Computed values

According to DFT (r2SCAN), Au2CoZr6 (space group #189) has a crystal density of 9.13 g/cc, an E_compound − E_competing phases of 49 meV per atom, an E_coh of 5.42 eV per atom and a DOS at EF of 1.29 per eV per atom.
At the r²SCAN+rVV10 level, SiTe3Y (space group #14) shows a shear modulus μ of 18 GPa and a Young modulus of 47 GPa.
At the r²SCAN+rVV10 level, a (2 2 -3) slab of As10CdCs4Sb4 (space group #5) (remark: perhaps lowered by a distortion) shows a surface energy σ of 0.2 J/m².
At the DFT (r2SCAN) level, a (0 1 0) slab of As5B8P2Sb (space group #6) shows a surface energy σ of 1.3 J/m².
According to r²SCAN+U, MnMo4O8Zn (space group #216) has a shear modulus μ of 37 GPa and a Young modulus of 103 GPa.
According to DD-r²SCANH with spin-orbit coupling, monoclinic GaTe (space group C2/m) has a DD-r²SCANH Eg(min. direct) − Eg(fundamental) of 0.03 eV.
According to DFT (r2SCAN), the (001) surface of Li2SrRuSi (space group P4/nmm) has a surface energy σ of 0.4 J/m².
At the r²SCAN+U+rVV10 level, trippkeite (copper(II) metaarsenite) shows a magnetization M of 0.1 μB/atom. Experimentally, it has a saturation moment per atom of 0.15 μB (tetragonal trippkeite (schafarzikite type), 1.85 K, SQUID magnetization).
At the hybrid DFT (HSE06) level, Ca2Hf3O8 (space group #12) shows an average volume per atom of 14 Å³/atom.
At the DFT (r2SCAN) level, Ca2SnGeTe4 (space group R-3m) shows a shear modulus μ of 28 GPa and a Young modulus of 68 GPa.
At the a fit to the RPA's screening (on r²SCAN's bands) level, Ga2S3 (gallium(III) sulfide) (space group #122) shows a range-separation parameter of 1.25 Å⁻¹.
At the r²SCAN+U level, Li2Ni31O32 (space group #65) shows a magnetization M of 0.0 μB/atom.
According to DFT (r2SCAN), Cs3F12O28V13 (space group #217) has a crystal density of 3.49 g/cc, an E_compound − E_competing phases of 38 meV per atom and an E_coh of 5.39 eV per atom.
At the r²SCAN+rVV10 level, As7Cs4Ni3Ta2Zn2 (space group #1) shows a magnetization M of 0.0 μB/atom.
At the DFT (r2SCAN) level, HfLi2N2 (space group #194) shows a ΔEf of -1.2 eV per atom.
According to r²SCAN+rVV10, PbS4SnTa2 (space group #156) has a crystal density of 7.97 g/cc, an E_compound − E_competing phases of 79 meV per atom, an E_coh of 5.37 eV per atom and a DOS at EF of 0.45 per eV per atom.
At the DFT (r2SCAN) level, a (1 0 2) slab of As4BeGa2Ge (space group #121) shows an E_vac − E_VBM of 5.2 eV.
According to DFT-PBEsol, GeNi3Zr4 (space group #25) has a magnetization M of 0.0 μB/atom.
According to DFT (r2SCAN), Sc2SeSi (space group #63) has an incompressibility of 93 GPa.
According to DFT (r2SCAN), a (0 1 0) slab of Ac5As4In (space group #63) (remark: on the Ac side of (010), next to Ac and In) has a final-state energy for H2 dissociation onto adjacent sites (r2SCAN) of -0.10 eV.
At the DFT (r2SCAN) level, a (0 1 0) slab of AsCZr4 (space group #36) (remark: perhaps lowered by a distortion) shows a surface energy σ of 1.7 J/m².
According to DFT (r2SCAN), Au6Cu18TeTl (space group #47) has a magnetization M of 0.0 μB/atom.
At the DFT (r2SCAN) level, Ge2Zr5 (space group #15) (remark: another defect is cheaper) shows a formation energy E_f of the most favorable swap defect between two different elements of 3.48 eV.
According to DFT (r2SCAN), EuB2O4 (space group R-3) (remark: the magnetic order is undecided) has a magnetization M of 1.0 μB/atom.